DFT results

1. PtCoO2 [R-3m], -2% uniaxial strain along [1-100]: DFT-PBEsol average volume per atom 10 Å^3/atom
2. cubic Hf3N4 [I-43d], +1.2% uniaxial strain along [111]: hybrid DFT (HSE06) average volume per atom 11 Å^3/atom [experiment: unstrained Hf3N4 (I-43d): volume 10.75 Å³/atom (diffraction)]
3. monoclinic Co$_{4}$Pd$_{3}$Ni$_{2}$ [C2/m]: DFT-PBEsol average volume per atom 12 Å^3/atom
4. GeHF3 [P63], at 8 GPa: r²SCAN+D3(BJ) average volume per atom 10 Å^3/atom
5. MnFe3Al2 [Cmmm], at 8 GPa: PET-OMat-S (machine-learned potential) average volume per atom 11 Å^3/atom
6. Pu2InGa [P4/mmm]: BEEF-vdW average volume per atom 25 Å^3/atom
7. hexagonal Ta$_{2}$RuN$_{3}$ [P$\bar{6}$]: DFT-PBEsol average volume per atom 11 Å^3/atom
8. orthorhombic Ga2CrTeO8 [Cmmm], -2.4% (001) biaxial strain: SevenNet-0 (machine-learned potential) average volume per atom 10 Å^3/atom
9. Sr2Sc2O5 [P4/mmm]: DFT-PBEsol average volume per atom 14 Å^3/atom
10. monoclinic Nb$_{3}$VAs$_{4}$Te$_{4}$ [C2], under an applied pressure of 4 GPa: DFT (r2SCAN) average volume per atom 20 Å^3/atom
11. monoclinic Pt$_{3}$Si, under biaxial strain of -2% in the (100) plane: DFT (r2SCAN) average volume per atom 15 Å^3/atom
12. orthorhombic Ti$_{3}$TaMn$_{4}$ [Fmmm]: DFT-PBEsol average volume per atom 13 Å^3/atom
13. orthorhombic MgCd$_{3}$Te$_{4}$ [Amm2]: DFT (r2SCAN) average volume per atom 35 Å^3/atom
14. Ba2Ag4Sn3As [P-4m2]: DFT-PBEsol average volume per atom 25 Å^3/atom
15. rock-salt YSe [Fm-3m], -1.6% uniaxial strain along [001]: DFT (LDA) average volume per atom 22 Å^3/atom [experiment: unstrained YSe (Fm-3m): volume 23.19 Å³/atom (diffraction)]
16. Pb4Zn3Te7 [R3m]: DFT-PBEsol average volume per atom 28 Å^3/atom